Simulation summary

Ta2PdSe4S2 in C2/m by r²SCAN+rVV10 → atomic volume 21 Å^3/atom
Sc20Si4CS16 in P-4, no spin by DFT (r2SCAN) → atomic volume 18 Å^3/atom
Ni3O2(BO3) in Pbam by hybrid DFT (HSE06) → atomic volume 9 Å^3/atom
ZnHfB4C16N16 in P-3m1 by r²SCAN+rVV10 → atomic volume 15 Å^3/atom
Cu3Ga in P63/mmc by DFT (r2SCAN) → atomic volume 12 Å^3/atom
CdAg2SiTeSe3 in Cm by r²SCAN+rVV10 → atomic volume 27 Å^3/atom
Ta3Ge2 in P4/mbm by DFT (r2SCAN) → atomic volume 16 Å^3/atom
Ca3Pt2In in Fd-3m by DFT (r2SCAN) → atomic volume 24 Å^3/atom
ZnK2Te2 in Ibam by r²SCAN+rVV10 → atomic volume 35 Å^3/atom
SnBrCl in Pnma by r²SCAN+rVV10 → atomic volume 28 Å^3/atom
Rh2B in Pnma by DFT (r2SCAN) → atomic volume 11 Å^3/atom
Be3As2 in Ia-3, no spin by DFT (r2SCAN) → atomic volume 15 Å^3/atom
TiSnO3 in R-3 by hybrid DFT (HSE06) → atomic volume 17 Å^3/atom
Pt5Ca in P6/mmm by DFT (r2SCAN) → atomic volume 18 Å^3/atom
Sn8ScFe7Cu16Se32 in I-42m by DFT (r2SCAN) → atomic volume 23 Å^3/atom
SnPbO2 in Pmmn by r²SCAN+rVV10 → atomic volume 21 Å^3/atom
Ni4LuP2 in P4_2/mnm by DFT (r2SCAN) → atomic volume 12 Å^3/atom
AgPrAs2 in P4/nmm by r²SCAN+rVV10 → atomic volume 22 Å^3/atom; vs experiment: AgPrAs2 (Pnma): volume = 21.57 Å³/atom (diffraction)
HfAsSe in Immm by DFT (r2SCAN) → atomic volume 20 Å^3/atom
Sr2YCu3O7 in Pmmm by r²SCAN+rVV10 → atomic volume 12 Å^3/atom
CaB2C6 in Cccm by DFT (r2SCAN) → atomic volume 12 Å^3/atom
IrHf6N4 in Cmcm by DFT (r2SCAN) → atomic volume 14 Å^3/atom
NH4PbBr3 in Pnma by r²SCAN+rVV10 → atomic volume 19 Å^3/atom
GaCo2Hf2 in P4/mbm by DFT (r2SCAN) → atomic volume 16 Å^3/atom